DFT results

zirconium disulfide (ZrS2) in P21/m, No. 11 was studied in HISS, where its calculated band-gap energy equals 2.2 eV. In the lab, ZrS2 (P-3m1) shows a band gap of 1.82 eV.
SnInNb6 in Pm-3, No. 200 (-2% strain applied along the [001] axis) was studied in r²SCAN+rVV10 (remark: doubtful), where its elastic strain energy equals 2.992 meV atom⁻¹.
Within PET-MAD-S 1.6 (machine-learned potential), Mg3Sc6Hf2Ti in Cmmm is found to have an average volume per atom of 23 Å³ per atom.
Zn3CdMgTe5 in R3m, No. 160 was studied in Hartree-Fock+SOC, where its average volume per atom equals 34 Å³ per atom.
K2NiF4-type dicalcium silicate in I4/mmm, No. 139 (biaxially strained by +2% in the (100) plane) was studied in optB86b-vdW, where its elastic strain energy equals 7.828 meV atom⁻¹ and its ⟨σ∥⟩ (tension positive) equals 6.003 GPa.
Within DFT-LDA, Zr3Te5Se in R3, No. 146 is found to have a DOS within ~0.2 eV of EF of 0.285 states/eV per atom.
MoCoF6 in R-3, No. 148 was studied in HSE06 hybrid DFT (remark: not the ground state), where its average volume per atom equals 15 Å³ per atom.
MoW4Nb in C2/m, No. 12 was studied in WC, where its average volume per atom equals 16 Å³ per atom.
Within HSE06 hybrid DFT, beta-tungsten monoboride (-1.2% strain applied along the [010] axis) is found to have a calculated band-gap energy of 0.0 eV. Measurements on unstrained WB (Cmcm) find a band gap of 0 eV (a metal, no gap).
SrSeF6 in C2/m, No. 12 was studied in HSE06 hybrid DFT, where its average volume per atom equals 20 Å³ per atom.
Within HSE06 hybrid DFT, Pb2AcNaSeS3 in Immm, No. 71 is found to have a calculated band-gap energy of 1.5 eV.
Within PET-MAD-S 1.6 (machine-learned potential), Au2CaBaP2 in P-3m1, No. 164 is found to have a C44 of 32.34 GPa, a Poisson's ratio (Hill) of 0.255, a vL (polycrystal) of 3.934 km/s, a vt (polycrystal) of 2.255 km/s and a θD^el of 261.6 K.